Calculated properties

Compound, Symmetry, System, Theory, Remark, Result, experiment
Ba₂MnO₆Te, No. 225, under biaxial strain of +0.75% in the (001) plane, r²SCAN, not the ground state, largest on-site spin moment 4.339 μ_B; E_strained − E_unstrained 0.926 meV per atom; mean in-plane stress (negative in compression) 1.439 GPa, "unstrained Ba2MnO6Te (Fm-3m): ordered moment 4.34 μB (for Mn, 2.1 K, neutron powder diffraction)"
AgCuF₆, No. 149, -, LDA, -, largest on-site spin moment 0.000 μ_B, -
alpha-O, C2/m, at 1.5 GPa, PBEsol+D3(BJ), -, largest on-site spin moment 0.809 μ_B, -
potassium hexafluororuthenate(V), No. 149, -, HSE06, -, largest on-site spin moment 1.900 μ_B, -